PtSSe in P3m1; PBE+D3(BJ); VRH shear modulus G 29.84 GPa; Young's modulus E in the Hill approximation 75.82 GPa; single-crystal elastic constant C11 162.6 GPa; single-crystal elastic constant C12 62.14 GPa; single-crystal elastic constant C13 28.89 GPa; single-crystal elastic constant C33 44.92 GPa
AsSbS3, sheet; rSCAN (remark: doubtful: it includes the strain energy of another functional's geometry); enthalpy of formation -0.11 eV atom⁻¹
Hg4 Mg1 S5 in No. 82, -3% uniaxial strain along [110]; DFT (r2SCAN); volume 25.2 Å³/atom
Al5 Cu1 Ru2 in No. 25; rSCAN; DOS within ~0.2 eV of EF 0.262 states/eV per atom
Al4 S1 Se3 in No. 156; PBE0@PBE; calculated band gap 2.56 eV
15R-SiC in R3m, +1.2% biaxial strain in the (0001) plane; DFT (PBEsol); lowest zone-center optical phonon frequency (negative if imaginary) 161.6 cm⁻¹; average ε∞ 7.255; long-wavelength refractive index n∞ averaged over polarisation directions 2.694; signed birefringence (nε − nω) 0.031 [measured: SiC (15-layer polytype, R3m): size of the birefringence = 0.0474 (doped, at 584 nm, interference fringes in a prism); unstrained SiC (15R, R3m): electronic permittivity = 6.52 (in the basal plane, 300 K), refractive index = 2.6879 (at 616 nm, along c, prism minimum deflection)]
Ta3SiC4 in P-43m, +2.25% shear strain between [001] and [110]; MS2; DOS within ~0.2 eV of EF 0.518 states/eV per atom
wurtzite BN, +3% biaxial strain in the (0001) plane; DFT (PBEsol); lattice parameter a 2.618 Å; c 4.191 Å; D_calc 3.312 g/cm³; mean nearest-neighbour (NN) spacing 1.572 Å; minimum distance from N to its nearest neighbors 1.572 Å; maximum first-shell bond length around nitrogen 1.600 Å [measured: unstrained BN (wurtzite, P63mc): a = 2.553, c = 4.228 Å (XRD), density = 3.49 g/cm³ (calculated from X-ray data)]
Mo1 S1 Se1 in No. 187; DFT-LDA; calculated band gap 0.65 eV [measured: Mo1 S1 Se1 (P3m1): optical gap = 1.78 eV (film, 1 layer, 0 K, photoluminescence of the neutral exciton)]
Al1 Bi1 O6 Sc2 in No. 146, R3 order with 100% unlike pairs; MACE-MPA-0+D3(BJ) (machine-learned potential); volume 12.0 Å³/atom
O3 Sn1 Zn1 in No. 155, at 5 GPa; PBE+rVV10L+U; calculated band gap 1.84 eV [measured: O3 Sn1 Zn1 (R-3) at ambient pressure: optical gap = 3.7 eV (at an unstated temperature, by optical absorption)]
Bi2 O6 Pb1 Zr1 in No. 146, R3 order with 80% unlike pairs; DFT-LDA; volume 15.1 Å³/atom